| Crystal | Symmetry | System | Theory | Remark | Result | lab value |
|---|---|---|---|---|---|---|
| CsCl-type CsBr | Pm-3m | (110) surface, 9.0 Å film | DFT (PBE) | - | calculated smallest valence-to-conduction band gap at the same k-point 3.880 eV | bulk CsBr (Pm-3m): band gap = 7.3 eV |
| ordered W0.75Mo0.25Se2 | #25 | neutral Se-site vacancy (V_Se) (site 4 of 4), 24-atom cell, from the pure elements | r2SCAN+rVV10 | doubtful: it includes the strain energy of another functional's geometry | ΔE_f 3.2 eV | - |
| ordered Mo0.25W0.75O3 | #229 | - | CHGNet 0.3.0 (machine-learned potential) | - | Hill-averaged shear modulus G_H 92.78 GPa; Young's modulus (Voigt–Reuss–Hill average) 239.2 GPa; frequency of the highest optical mode at Γ in the computed cell 984.0 cm^-1; Hill-averaged Poisson ratio 0.289; longitudinal acoustic velocity (polycrystalline average) 7.183 km s⁻¹; transverse sound velocity v_t of the polycrystalline aggregate 3.913 km s⁻¹ | - |
| L12 TiPd3(111) | - | 6.7 Å film | WC | - | DOS within ~0.2 eV of E_F 0.480 states/eV per atom | - |
| rocksalt lead(II) sulfide | - | - | DFT-LDA | - | volume 25 A^3/atom | volume = 25.98 Å³/atom (200 K, diffraction) |
| GeSi2N4 | #11 | Ge-site vanadium, 1 in 4 | DFT (PBEsol) | - | unit-cell edge length a 7.776 angstrom; unit-cell edge length b 2.970 angstrom; lattice parameter c 7.804 angstrom; average distance from the impurity site to the 4 nearest atoms 1.847 angstrom; ΔV/V (per-atom volumes) 0.681 % | - |
| Zn3Al2S6 | #146 | S-site N (N_S) (site 3 of 4), 1 in 18 | r2SCAN meta-GGA | - | substitution energy 2.8 eV | - |
| TiMoN2 | P3m1 | - | DFT-LDA | doubtful | largest on-site spin moment 0.009 Bohr magnetons | - |